Simulation summary

cubic SrF2 [Fm-3m], at 3 GPa
functional: DFT-LDA
remark: without LO-TO splitting
top optical phonon: 320 cm⁻¹
experiment: SrF2 (fluorite, Fm-3m) at ambient pressure: highest zone-centre phonon 383 cm⁻¹ (300 K)

MgTiS3 [R-3, no. 148]
functional: PET-OMAD-S (machine-learned potential)
remark: without LO-TO splitting
top optical phonon: 351 cm⁻¹

LuBi2O4I [P4/mmm, no. 123]
functional: PET-OMAD-S (machine-learned potential)
remark: without LO-TO splitting
top optical phonon: 490 cm⁻¹

ZnPt [P-6m2, no. 187], with the lattice vectors of LiPt
functional: DFT (PBEsol)
remark: without LO-TO splitting
top optical phonon: 252 cm⁻¹

TiSi2C3 [I-4m2, no. 119], (001) in-plane biaxial strain of -0.5%
functional: DFT (PBEsol)
remark: without LO-TO splitting
top optical phonon: 830 cm⁻¹

B4 zinc oxide, ε = +2.25% along [0001], all other strain components zero
functional: WC
remark: without LO-TO splitting
top optical phonon: 528 cm⁻¹
experiment: ZnO (P63mc): highest zone-centre phonon 552 cm⁻¹ (the silent B1 mode, at 10 K, by inelastic neutron scattering, on a single crystal)

rock-salt TiC [Fm-3m], +1.6% biaxial strain in the (110) plane, other dimensions held
functional: DFT (PBEsol)
remark: without LO-TO splitting
top optical phonon: 524 cm⁻¹

GaAlSb2 [P-4m2, no. 115]
functional: PET-OMAD-S (machine-learned potential)
remark: without LO-TO splitting
top optical phonon: 334 cm⁻¹

PbCdSe2 [R-3m, no. 166]
functional: DFT (PBEsol)
remark: without LO-TO splitting
top optical phonon: 152 cm⁻¹

AuPdIn [F-43m, no. 216]
functional: PET-MAD-S 1.6 (machine-learned potential)
remark: without LO-TO splitting
top optical phonon: 155 cm⁻¹

CdZn2Se2Te [P3m1, no. 156]
functional: Stillinger-Weber (force field)
remark: without LO-TO splitting
top optical phonon: 314 cm⁻¹

rocksalt lead telluride
functional: DFT (PBEsol)
remark: without LO-TO splitting
top optical phonon: 45 cm⁻¹
experiment: highest zone-centre phonon 25.81 cm⁻¹ (rocksalt, single crystal, 100 K, inelastic neutron scattering)

Mo3Ir [Pm-3n], on the lattice of Nb3Ir
functional: CHGNet 0.3.0 (machine-learned potential)
remark: without LO-TO splitting
top optical phonon: 94 cm⁻¹

hexagonal niobium diboride, external pressure of 6 GPa
functional: PET-OMAD-S (machine-learned potential)
remark: without LO-TO splitting
top optical phonon: 790 cm⁻¹

SrCd2As2 [P-3m1, no. 164]
functional: PET-OMAD-S (machine-learned potential)
remark: without LO-TO splitting
top optical phonon: 167 cm⁻¹

Hf2TaWN2 [P4mm, no. 99]
functional: PET-OMat-S (machine-learned potential)
remark: without LO-TO splitting
top optical phonon: 492 cm⁻¹

WVC2 [P-4m2, no. 115]
functional: DFT (PBEsol)
remark: without LO-TO splitting
top optical phonon: 716 cm⁻¹

AuLi [P6_3/mmc, no. 194]
functional: SevenNet-l3i5 (machine-learned potential)
remark: without LO-TO splitting
top optical phonon: 341 cm⁻¹

rocksalt yttrium monoselenide [Fm-3m, no. 225]
functional: DFT (PBEsol)
remark: without LO-TO splitting
top optical phonon: 213 cm⁻¹

RbLuS2 [R-3m, no. 166]
functional: PET-OMAD-S (machine-learned potential)
remark: without LO-TO splitting
top optical phonon: 267 cm⁻¹

zincblende boron phosphide [F-43m, no. 216], (001) in-plane biaxial strain of +1.2%
functional: DFT (PBEsol)
remark: without LO-TO splitting
top optical phonon: 798 cm⁻¹
experiment: unstrained BP (zinc blende, F-43m): highest zone-centre phonon 794 cm⁻¹ (300 K, Raman scattering)

MgAg2Zn [Fm-3m, no. 225]
functional: PET-OMAD-S (machine-learned potential)
remark: without LO-TO splitting
top optical phonon: 249 cm⁻¹

SiGe [Imm2, no. 44]
functional: PET-OMAD-S (machine-learned potential)
remark: without LO-TO splitting
top optical phonon: 445 cm⁻¹
experiment: Si0.5Ge0.5 (diamond-type random alloy, Fd-3m): highest zone-centre phonon 490 cm⁻¹ (film, 300 K, Raman scattering)

titanium orthosilicate [Cmmm, no. 65]
functional: r2SCAN meta-GGA
remark: without LO-TO splitting
top optical phonon: 873 cm⁻¹